First-principles data

crystal  space group  case  method  remark  result  experiment
Ca₂BaP₂  P3̄m1  neutral vacant Ca site, 45-atom cell  mBEEF  -  total magnetization of the cell 2 μ_B; maximum local spin moment 0.221 μ_B  -
CsNa2Bi  R-3m  neutral Ar interstitial, 32-atom cell, from the pure elements  PET-OMat-S (machine-learned potential)  -  formation energy 0.0 eV  -
La8Rh5Ag  I-4  -  rev-vdW-DF2  -  near-Fermi-level density of states (DOS, window half-width ≈ 0.4 eV) 0.614 states/eV per atom  -
MoSrGeO₅  C2/c  neutral vacant Ge site, 32-atom cell  HSE06  doubtful  total magnetization of the cell 1.998 μ_B  -
(112̄0)-oriented IrB surface  P6̄m2  13.6 Å film  SOGGA  -  theoretical Eg 0.0 eV  -
La₂H₅  I4₁/amd  neutral H self-interstitial, 28-atom cell  HISS  -  near-Fermi-level density of states (DOS, window half-width ≈ 0.4 eV) 0.115 states/eV per atom  -
(110)-oriented IrV₂Ti₂ surface  I4/mmm  8.6 Å film  r2SCAN  -  average nearest-neighbour interatomic distance 2.512 Å; film thickness measured between the outermost atomic centers 6.603 Å; shortest interatomic distance d_min 2.376 Å  -
Ga₃AuPd₂Mg₃  P6̄2m  -  v2-sregTM  doubtful  near-Fermi-level density of states (DOS, window half-width ≈ 0.4 eV) 0.318 states/eV per atom  -
SnSr₂O₄  Cmce  P incorporated on the Sn sublattice, 16.7% P  r2SCAN  -  theoretical largest energy gap near the Fermi level 3.121 eV; theoretical occupied-unoccupied gap 0.000 eV  undoped SnSr2O4 (Cmce): optical gap = 4.6 eV (roughly, at an unstated temperature, by optical absorption)
(100)-oriented LaO₃ surface  Cmcm  10.1 Å film  HISS  doubtful: it includes the strain energy of another functional's geometry  surface energy per unit area 1.4 J/m^2  -
AuNi₂La₂  Cmmm  Ba incorporated on the La sublattice, 8.33% Ba  WC  -  near-Fermi-level density of states (DOS, window half-width ≈ 0.4 eV) 0.778 states/eV per atom  -
Sc3In7  P-1  Hf substituting for Sc (next to 10 In and 2 Sc), 1 in 9  r2SCAN  -  near-Fermi-level density of states (DOS, window half-width ≈ 0.4 eV) 0.470 states/eV per atom  -